First-principles data

We ran HSE06+D3 on BiCO3 in R-3m and found that its lattice parameter a is 5.048 angstrom, its lattice parameter c is 18.82 angstrom, its ρ_calc is 6.452 g/cm³, its avg. NN distance rNN is 1.530 angstrom and its average distance from Bi to its 6 nearest neighbors is 2.531 angstrom. When GeK3Se3 in C2/m ((010) plane strained biaxially by -2.4%) is calculated with DFT (r2SCAN), the lattice parameter a is 8.867 angstrom, the lattice parameter b is 13.14 angstrom, the lattice parameter c is 8.270 angstrom, the ρ_calc is 3.294 g/cm³, the avg. NN distance rNN is 2.740 angstrom and the smallest first-neighbour distance of selenium is 2.360 angstrom. In experiments on unstrained GeK3Se3 (phase not stated), the density is 3.21 g/cm³ (single crystal, calculated from X-ray cell). When BFe in P-6m2 ((11-20) plane strained biaxially by +2.25%) is calculated with DFT (r2SCAN), the lattice parameter a is 2.666 angstrom, the lattice parameter c is 2.734 angstrom, the ρ_calc is 6.705 g/cm³, the avg. NN distance rNN is 2.043 angstrom, the smallest first-neighbour distance of iron is 2.043 angstrom and the longest Fe bond length in the first coordination shell is 2.059 angstrom. When unstrained BFe (Pnma) is measured, the density is 6.75 g/cm³. When Au8HfScZn2 in P-1 is calculated with DFT (r2SCAN), the lattice parameter a is 4.997 angstrom, the lattice parameter b is 6.990 angstrom, the lattice parameter c is 7.115 angstrom, the ρ_calc is 15.30 g/cm³, the avg. NN distance rNN is 2.772 angstrom and the smallest first-neighbour distance of zinc is 2.698 angstrom. We ran hybrid DFT (HSE06) on cubic Y2O3 in Ia-3 and found that its lattice parameter a is 10.59 angstrom, its ρ_calc is 5.055 g/cm³ and its avg. NN distance rNN is 2.249 angstrom. As measured, Y2O3 (Ia-3) has a = 10.61 Å (cubic bixbyite, ceramic, 300 K, XRD) and a density of 5.03 g/cm³ (cubic, theoretical density). When CrB-type BV in Cmcm is calculated with DFT (r2SCAN), the lattice parameter a is 3.030 angstrom, the lattice parameter b is 8.005 angstrom, the lattice parameter c is 2.957 angstrom, the ρ_calc is 5.718 g/cm³, the avg. NN distance rNN is 2.005 angstrom and the smallest first-neighbour distance of boron is 1.787 angstrom. Measurements on BV (Cmcm) find a = 3.062, b = 8.05, c = 2.973 Å (295 K, diffraction, on the paper's own axes) and a density of 5.6 g/cm³. When ordered Zr0.5Ti0.5S3 in Pm is calculated with r2SCAN+D3(BJ), the lattice parameter a is 5.066 angstrom, the lattice parameter b is 3.518 angstrom, the lattice parameter c is 8.893 angstrom, the ρ_calc is 3.500 g/cm³, the avg. NN distance rNN is 2.290 angstrom and the cell angle beta (conventional cell) is 97.25 °. When InGa3NAs3 in Pm (+1% biaxial strain in the (010) plane) is calculated with DFT (r2SCAN), the lattice parameter a is 5.480 angstrom, the lattice parameter b is 3.839 angstrom, the lattice parameter c is 7.954 angstrom, the ρ_calc is 5.585 g/cm³, the avg. NN distance rNN is 2.254 angstrom and the smallest first-neighbour distance of arsenic is 2.420 angstrom. When MgCu2GeSe4 in I-42m (+3% uniaxial strain along [001]) is calculated with DFT (r2SCAN), the lattice parameter a is 5.658 angstrom, the lattice parameter c is 11.39 angstrom, the ρ_calc is 4.917 g/cm³, the avg. NN distance rNN is 2.435 angstrom, the smallest first-neighbour distance of copper is 2.416 angstrom and the longest Cu bond length in the first coordination shell is 2.416 angstrom. When CuMg4Pt in I422 is calculated with DFT (r2SCAN), the lattice parameter a is 6.404 angstrom, the lattice parameter c is 5.310 angstrom, the ρ_calc is 5.426 g/cm³ and the avg. NN distance rNN is 2.698 angstrom. When AgPd2Zn in Fm-3m (at 16 gigapascals) is calculated with DFT (r2SCAN), the lattice parameter a is 6.045 angstrom, the ρ_calc is 11.61 g/cm³, the avg. NN distance rNN is 2.618 angstrom, the smallest first-neighbour distance of palladium is 2.618 angstrom, the longest Pd bond length in the first coordination shell is 2.618 angstrom and the volume change is -8.223 %. When SeTi in P-6m2 is calculated with DFT (r2SCAN), the lattice parameter a is 3.418 angstrom, the lattice parameter c is 3.380 angstrom, the ρ_calc is 6.159 g/cm³ and the avg. NN distance rNN is 2.598 angstrom. We ran DFT (PBEsol) on O5V2 in Fdd2 (remark: doubtful) and found that its lattice parameter a is 10.03 angstrom and its lattice parameter c is 5.832 angstrom. When orthorhombic BaSi2 in Pnma (+0.8% biaxial strain in the (010) plane) is calculated with DFT (r2SCAN), the lattice parameter a is 9.121 angstrom, the lattice parameter b is 6.716 angstrom, the lattice parameter c is 11.69 angstrom, the ρ_calc is 3.589 g/cm³, the avg. NN distance rNN is 2.738 angstrom and the smallest first-neighbour distance of silicon is 2.389 angstrom. In experiments on BaSi2 (Pnma), a = 8.92, b = 6.75, c = 11.57 Å (diffraction, on the paper's own axes). In experiments on unstrained BaSi2 (orthorhombic BaSi2 type, Pnma), the density is 3.68 g/cm³. We ran DFT (r2SCAN) on AlAsGa6Sb6 in Imm2 and found that its lattice parameter a is 4.303 angstrom, its lattice parameter b is 30.05 angstrom, its lattice parameter c is 6.052 angstrom, its ρ_calc is 5.308 g/cm³, its avg. NN distance rNN is 2.600 angstrom and its average distance from Ga to its 4 nearest neighbors is 2.634 angstrom. We ran r2SCAN+D3(BJ) on BrCl2NbO in C2/m and found that its lattice parameter a is 13.10 angstrom, its lattice parameter b is 3.799 angstrom, its lattice parameter c is 11.30 angstrom, its ρ_calc is 3.585 g/cm³, its avg. NN distance rNN is 2.218 angstrom and its cell angle beta (conventional cell) is 121.2 °. We ran r2SCAN+rVV10 on Sn3O4 in P21/c (+2.4% biaxial strain in the (100) plane) and found that its lattice parameter a is 8.029 angstrom, its lattice parameter b is 4.962 angstrom, its lattice parameter c is 5.887 angstrom, its ρ_calc is 5.972 g/cm³, its avg. NN distance rNN is 2.075 angstrom and its smallest first-neighbour distance of oxygen is 2.060 angstrom. We ran r2SCAN+D3(BJ) on Cl2F2Sn in P2/c (at 4.5 gigapascals) and found that its lattice parameter a is 4.832 angstrom, its lattice parameter b is 7.416 angstrom, its lattice parameter c is 4.963 angstrom, its ρ_calc is 4.255 g/cm³, its avg. NN distance rNN is 2.138 angstrom and its mean distance between the tin site and the 2 closest atoms is 2.045 angstrom. When Ge2MgPtSr in I-4m2 ((001) plane strained biaxially by +1.5%) is calculated with DFT (r2SCAN), the lattice parameter a is 4.354 angstrom, the lattice parameter c is 11.01 angstrom, the ρ_calc is 7.198 g/cm³, the avg. NN distance rNN is 2.738 angstrom, the smallest first-neighbour distance of platinum is 2.632 angstrom and the longest Pt bond length in the first coordination shell is 2.632 angstrom. We ran DFT (PBEsol) on Nb2PtW in Immm and found that its lattice parameter a is 4.534 angstrom, its lattice parameter b is 4.537 angstrom, its lattice parameter c is 6.408 angstrom, its ρ_calc is 14.23 g/cm³, its avg. NN distance rNN is 2.776 angstrom and its average distance from W to its 8 nearest neighbors is 2.776 angstrom. We ran DFT (r2SCAN) on Cl2HgO2Sr2 in C2/m ((001) plane strained biaxially by +0.5%) (remark: doubtful: two programs disagree under PBEsol) and found that its lattice parameter a is 11.97 angstrom, its smallest first-neighbour distance of mercury is 1.989 angstrom and its longest Hg bond length in the first coordination shell is 1.989 angstrom. We ran DFT (r2SCAN) on BiNbO4 in Cmc21 (+2.25% [010] uniaxial strain) and found that its lattice parameter a is 3.901 angstrom, its lattice parameter b is 15.44 angstrom, its lattice parameter c is 5.641 angstrom, its ρ_calc is 7.151 g/cm³, its avg. NN distance rNN is 2.019 angstrom and its smallest first-neighbour distance of bismuth is 2.265 angstrom. As measured, unstrained BiNbO4 (phase not stated) has a density of 7.297 g/cm³ (from XRD lattice parameters). When Sc2RuIn in P4/mmm (at 6 GPa) is calculated with DFT (r2SCAN), the lattice parameter a is 3.260 angstrom, the lattice parameter c is 6.901 angstrom, the ρ_calc is 6.925 g/cm³, the avg. NN distance rNN is 2.813 angstrom, the smallest first-neighbour distance of ruthenium is 2.741 angstrom and the longest Ru bond length in the first coordination shell is 2.741 angstrom. When Sc2RuIn (P4/mmm) at ambient pressure is measured, a = 3.303, c = 7.052 Å (293 K, diffraction). When GaS in R-3m is calculated with r2SCAN+D3(BJ), the lattice parameter a is 3.587 angstrom, the lattice parameter c is 23.24 angstrom, the ρ_calc is 3.916 g/cm³ and the avg. NN distance rNN is 2.328 angstrom. When GaS (R-3m) is measured, a = 3.605, c = 23.45 Å (3-layer polytype, powder X-ray diffraction). When GaS (hexagonal (lamellar), P63/mmc) is measured, the density is 3.86 g/cm³.